Simulation summary

LaMnZn2 [P4/mmm], -2.25% biaxial strain in the (001) plane, other dimensions held; r2SCAN meta-GGA; net magnetic moment: 0.88 μB/atom
TaCoTi [P3m1, #156]; RPBE; net magnetic moment: 0.24 μB/atom
Co$_6$Pd [P$\bar{3}$m1, #164], +1.5% biaxial strain in the (0001) plane; GGA-PBEsol (remark: doubtful); net magnetic moment: 1.44 μB/atom
FeRuNi2 [Fm-3m, #225]; GGA-PBE (remark: not the ground state; doubtful); net magnetic moment: 0.48 μB/atom
ZnCr2O4 [Fd-3m], spins ferromagnetic; PBE+U; net magnetic moment: 0.86 μB/atom
Fe$_3$Co [Cmmm, #65], +1.5% uniaxial strain along [010]; GGA-PBE; net magnetic moment: 2.32 μB/atom; vs measured: unstrained Fe0.75Co0.25 (alloy, Im-3m): saturation moment per atom 2.45 μB (magnetization)
iron diiodide, atomically thin sheet, -1.2% biaxial strain in its plane; RPBE; net magnetic moment: 1.33 μB/atom
Mn$_2$Ir$_3$Au$_3$ [P$\bar{4}$m2, #115]; GGA-PBE; net magnetic moment: 0.95 μB/atom
CuCoPtNi [Pmmm], +0.75% biaxial strain in the (100) plane; GGA-PBE; net magnetic moment: 0.68 μB/atom
L12-ordered Fe$_3$Pt; RPBE; net magnetic moment: 2.17 μB/atom; vs measured: saturation moment per atom 2.15 μB
BaCaRu2O6 [Imm2]; DFT-LDA; net magnetic moment: 0.26 μB/atom
Ge2VSbTe5 [P3m1], -1.6% biaxial strain in the (0001) plane; revPBE; net magnetic moment: 0.23 μB/atom
Co$_4$AlSi [P$\bar{6}$m2, #187]; GGA-PBEsol; net magnetic moment: 0.00 μB/atom
CuMnV$_2$Te$_7$ [C2, #5]; r²SCAN+rVV10; net magnetic moment: 0.45 μB/atom
VNbC2 [P-6m2], at 5 GPa; WC; net magnetic moment: 0.14 μB/atom
CsV$_4$O$_8$ [Cm, #8]; r2SCAN meta-GGA; net magnetic moment: 0.39 μB/atom